Simulation summary

Q: What does GLLB-SC give for Sn2Ge2Se3Te (Pm)?
A: The computed smallest direct gap is 0.978 eV.

Q: What does DFT-LDA give for the TiV4Si3(1 0 1) surface (I4/mcm) (6.3 Å film)?
A: The work function is 4.35 eV.

Task: estimate the DFT (PBEsol) result for a neutral vacancy on the yttrium sublattice (VY) (14-fold site) in Y3Au2 (P4/mbm) (30-atom cell).
Answer: mean outward relaxation of the nearest neighbours around the defect -0.043 Å and largest atomic shift in the host crystal 0.221 Å

Task: estimate the DFT (PBEsol) result for the layered LiTiO2(11-20) surface (R-3m) (8.6 Å film).
Answer: N(E) within ~0.2 eV of E_F 0.374 states/eV per atom

Q: What does DFT-LDA give for a (0001)-oriented film of CdSnO3 (about 15 Å thick (on the ordered crystal's own axes))?
A: The IP is 6.65 eV.

Q: What does DFT (PBEsol) give for MoIr3 (Pm-3m)?
A: The unit-cell parameter a is 3.850 Å, the density ρ is 19.58 g/cc, the mean NN distance is 2.722 Å and the separation of the closest pair of atoms is 2.722 Å.

Q: What does DFT (PBE) give for nitrogen on the oxygen site (NO) (next to 1 Al, 1 Ga and 2 Sc) in Sc2GaAlO6 (Cm) (1 in 24)?
A: The net magnetic moment of the simulation cell (spin only) is 1 μB and the maximum atom-resolved spin moment is 0.708 μB.

Q: What does DFT (PBE) give for Cs5AgSe2S (Cm)?
A: The CBM effective mass is 0.33 m₀.

Task: estimate the DFT (PBE) result for an atomically thin sheet of BaCaBi2S4F2.
Answer: conduction band minimum below the vacuum level 4.42 eV

Task: estimate the DFT (r2SCAN) result for Ti2TaPd3Si3 (Amm2).
Answer: density ρ 8.448 g/cc, mean NN distance 2.499 Å, unit-cell parameter a 3.749 Å, lattice parameter b 11.07 Å, lattice constant c 6.440 Å and Si–neighbour distance averaged over the 9 closest atoms 2.585 Å

Q: What does PET-OMAD-S+D3(BJ) (machine-learned potential) give for the CuPt-ordered InGaP2(11-20) surface (6.1 Å film)?
A: The E_surf is 1.04 J/m2.

Task: estimate the DFT (PBE) result for the (11-20) surface of CoAg (R-3m) (4.0 Å film).
Answer: work function 4.08 eV

Experimentally, Rb2SnCl6 (Fm-3m) has an optical gap of 4.42 eV (powder, diffuse reflectance).
Task: estimate the DFT-LDA result for vacancy-ordered double perovskite Rb2SnCl6 (Fm-3m).
Answer: computed E_gap 2.25 eV

Task: estimate the SCAN result for selenium on the arsenic site (SeAs) in K3As (P6_3/mmc) (1 in 6) (remark: doubtful: the moment doesn't fit the electron count, so bands are partly filled on this k-mesh).
Answer: net magnetic moment of the simulation cell (spin only) 0.750 μB and maximum atom-resolved spin moment 0.018 μB

Task: estimate the GFN1-xTB (tight binding) result for a neutral lithium interstitial (Li_i) in NbWS2Se2 (P-6m2) (24-atom cell).
Answer: N(E) within ~0.4 eV of E_F 0.426 states/eV per atom

Measurements on CdSe (P63mc) find an ionisation energy of 6.6 eV (photoemission threshold).
Task: estimate the optB88-vdW result for the wurtzite CdSe(10-10) surface (P6_3mc) (18.7 Å film).
Answer: IP 5.86 eV

Q: What does DFT (PBEsol) give for a neutral tin antisite on the silicon site (SnSi) (site 2 of 2) in Sn3GeSi2N8 (Pm) (28-atom cell)?
A: The mean outward relaxation of the nearest neighbours around the defect is 0.224 Å and the largest atomic shift in the host crystal is 0.314 Å.

Task: estimate the PBE+D3 result for indium on the silicon site (InSi) in GeSiO4 (Cmmm) (1 in 4).
Answer: substitution energy 5.77 eV

Task: estimate the DFT (PBEsol) result for InGa3N4 (P3m1).
Answer: CBM effective mass 0.11 m₀

Q: What does GFN1-xTB (tight binding) give for a neutral carbon interstitial (C_i) in Nb3S4 (P6_3/m) (28-atom cell)?
A: The N(E) within ~0.4 eV of E_F is 0.733 states/eV per atom.

Q: What does DFT (PBEsol) give for the MoRh(11-20) surface (P-6m2) (8.2 Å film)?
A: The N(E) within ~0.2 eV of E_F is 1.226 states/eV per atom.

Task: estimate the DFT (PBEsol) result for a (11-20)-oriented film of InN (about 7 Å thick, with Al for the outermost In).
Answer: IP 5.54 eV

Q: What does DFT (r2SCAN) give for barium on the strontium site (BaSr) in MgCu2-type SrAl2 (25% Ba)?
A: The N(E) within ~0.4 eV of E_F is 0.483 states/eV per atom.

Q: What does DFT (PBEsol) give for the CdMgTe2(11-20) surface (P3m1) (4.6 Å film)?
A: The computed E_gap is 2.52 eV.

Task: estimate the DFT (PBE) result for Zn3PbSn2P6 (P-4m2).
Answer: average volume per atom 23.7 Å³ per atom

In the lab, SiO2 (amorphous) shows a mean surface energy of 0.259 J/m² (296 K, surface enthalpy, dried precipitated silica gel, heat of solution calorimetry).
Q: What does SevenNet-l3i5 (machine-learned potential) give for the SiO2(1 1 0) surface (I-4) (6.3 Å film)?
A: The E_surf is 1.61 J/m2.

Q: What does DFT (PBEsol) give for Al6GaBAs8 (P3m1)?
A: The incompressibility is 75 GPa.

Q: What does DFT (PBE) give for PdAu2 (I4/mmm)?
A: The unit-cell parameter a is 2.935 Å and the lattice constant c is 11.85 Å.

Q: What does DFT-LDA give for a neutral vacancy on the sodium sublattice (VNa) in tetragonal perovskite NaTaO3 (30-atom cell) (remark: doubtful)?
A: The net magnetic moment of the simulation cell (spin only) is 0.186 μB and the maximum atom-resolved spin moment is 0.016 μB.

Task: estimate the DFT (PBE) result for Li3LaCSe (P3m1).
Answer: CBM effective mass 0.75 m₀

Q: What does revPBE give for the GaAlN2(11-20) surface (P3m1) (9.4 Å film)?
A: The IP is 5.61 eV.

Task: estimate the DFT (r2SCAN) result for SrCaN (P2/m).
Answer: separation of the closest pair of atoms 2.419 Å